When Ba8Sr2Zn (Immm) is calculated with r²SCAN, the abs(C$_{Q}$) for Zn is 12.3 MHz and the frequency of the uppermost Zn NQR line is 3.40 MHz.

We ran r²SCAN on CoRh (Pmma) and found that its net magnetization is 1.5 μ_B/atom.

We ran r²SCAN on Sc$_{4}$RuPt$_{3}$ (I4/mmm) and found that its Sc 3d contribution to N(E$_{F}$) in states per eV per Sc atom is 0.35, its Ru 4d contribution to N(E$_{F}$) in states per eV per Ru atom is 0.32 and its Pt 5d contribution to N(E$_{F}$) in states per eV per Pt atom is 0.21.

We ran r²SCAN on CrNiIr$_{2}$ (I4/mmm) and found that its L* (CIELAB colour) is 84, its CIELAB red-green coordinate a* is 1, its CIELAB b* is -3 and its C* is 3.

When Ba4Cr2WMoO12 (R-3m) is calculated with r2SCAN+U, the electron band mass is 1.80 m₀.

We ran r²SCAN on MgAgGa$_{6}$ (Cmmm) and found that its bandwidth of hyperbolic dispersion is 0.00 eV and its average interband ε₂ between 800 and 2500 nm is 95.

When Y3Mg3PdCuGa (P-6) is calculated with r²SCAN, the real part of the dielectric constant at a wavelength of 633 nm is -3.3 and the imaginary permittivity ε″ at 633 nm is 20.

When (H3O)(HF)F (P21/c) is calculated with r2SCAN+rVV10, the average Bader charge of O is -1.26 e, the average Bader charge of H is 0.71 e and the average Bader charge of F is -0.78 e.

We ran r²SCAN on Be$_{4}$B$_{6}$O$_{12}$S (I$\bar{4}$3m) and found that its number of 2p electrons per boron atom in filled states is 1.1, its DOS-weighted average of E − E$_{VBM}$ over occupied B 2p states is -6.18 eV, its number of 2p electrons per oxygen atom in filled states is 4.9, its DOS-weighted average of E − E$_{VBM}$ over occupied O 2p states is -4.14 eV, its number of 3p electrons per sulfur atom in filled states is 4.6 and its DOS-weighted average of E − E$_{VBM}$ over occupied S 3p states is -0.48 eV.

When Mg5In12Sn2 (C2/m) is calculated with r²SCAN, the plasma frequency is 5.57 eV, the RMS Fermi velocity is 8.85 ×10⁵ m/s, the ρ$_{0}$ × λ is 14.9 ×10⁻¹⁶ Ω m², the min. plasma freq. is 5.29 eV, the largest intraband plasma frequency is 5.97 eV and the ρλ product along the best axis is 13.3 ×10⁻¹⁶ Ω m².

When MnAu$_{4}$Zn$_{3}$ (P4/mmm) is calculated with r²SCAN, the DOS at E$_{F}$ with SOC is 0.29 per eV per atom.

When Ca3LaMg2 (Pmc21) is calculated with r²SCAN, the enthalpy of formation is 0.0 eV per atom.

We ran r2SCAN+rVV10 on TlMgTeI (P3m1) and found that its electric field gradient V$_{zz}$ at Te is -5.40 ×10²¹ V/m², its (V$_{xx}$ − V$_{yy}$)/V$_{zz}$ at the Te site is 0.00, its electric field gradient V$_{zz}$ at I is 22.9 ×10²¹ V/m², its (V$_{xx}$ − V$_{yy}$)/V$_{zz}$ at the I site is 0.00, its abs(C$_{Q}$) for I is 382 MHz and its frequency of the uppermost I NQR line is 115 MHz.

We ran r2SCAN shifted to the HSE06 gap on Cs$_{2}$MgFe(CN)$_{6}$ (Fm$\bar{3}$m) and found that its n$_{∞}$ is 1.74, its ε$_{inf}$ is 3.02, its n(589 nm) is 1.77, its Abbe number is 38, its direct-transition absorption onset at α = 1 × 10⁴ cm⁻¹ is 6.05 eV and its calculated blueshift of the absorption onset from the bandgap is 0.23 eV.

We ran r²SCAN on Y5Cu2Ga (I4/mcm) and found that its number of electrons per f.u. not assigned to any atom is 0.14.

When Na$_{2}$Nb$_{2}$Se$_{3}$S (P3m1) is calculated with HSE06, the calculated smallest direct band-gap energy E$_{g}$,dir is 1.28 eV and the calculated E$_{g}$ (with SOC) is 0.99 eV.

When MnTe (hexagonal, P63/mmc) is measured, the hole mass is 0.47 m_e (5e+19 carriers per cm³, 77 to 240 K, p-type, from thermopower). We ran r2SCAN+rVV10 on MnTe (Pnma) and found that its n-type DOS effective mass is 3.8 m₀, its electron effective density of states (Nc) at room temperature is 1.9e+20 cm⁻³, its energy distance to the next-lowest conduction band with the same spin orientation is 0.06 eV, its effective mass of a hole (m*$_{h}$) is 1.6 m₀, its density of states effective mass of holes is 1.8 m₀ and its effective DOS N$_{v}$ (T = 300 K) is 5.9e+19 cm⁻³.

When Sr$_{2}$PtCu$_{3}$As$_{4}$ (P$\bar{4}$m2) is calculated with r²SCAN, the nearest-neighbour bond length d(Cu–As) is 2.45 Å, the nearest-neighbour bond length d(Pt–As) is 2.55 Å and the nearest-neighbour bond length d(Sr–As) is 3.30 Å.

When C$_{12}$H$_{8}$F$_{2}$OS (P$\bar{1}$) is calculated with r2SCAN+rVV10, the electron band mass is 5.70 m₀.

When LaPO4 (P21/c) is measured, the shear modulus is 58 GPa (polycrystal), the Young's modulus is 133 GPa (polycrystal) and the bulk modulus is 117 GPa (polycrystal). When LaPO4 (monazite, P21/c) is measured, the Poisson's ratio is 0.28 and the density is 5.08 g/cm³ (calculated from cell). When LaPO4 (P6222) is calculated with r²SCAN, the shear modulus is 46.0 GPa, the elastic modulus (E) is 119 GPa, the Poisson's ratio is 0.30, the mass per unit volume is 3.97 g cm⁻³, the B is 96.4 GPa and the universal anisotropic index is 0.38.

When Hf5Fe4Rh (P4/mmm) is calculated with r²SCAN, the (ρλ)_max (worst transport axis) is 73.5 ×10⁻¹⁶ Ω m².

We ran r²SCAN on Mg$_{5}$Pt$_{2}$Ga$_{5}$ (C2/m) and found that its bandwidth of hyperbolic dispersion is 0.00 eV and its average interband ε₂ between 800 and 2500 nm is 51.

When Sc$_{2}$AuGa$_{2}$ (P4/mbm) is calculated with r²SCAN, the abs(C$_{Q}$) for Ga is 27.3 MHz and the frequency of the uppermost Ga NQR line is 13.7 MHz.

We ran r2SCAN+rVV10 on ClI<sub>3</sub>U (C2/m, monoclinic) and found that its nearest-neighbour bond length d(U–Cl) is 2.49 Å and its nearest-neighbour bond length d(U–I) is 3.05 Å.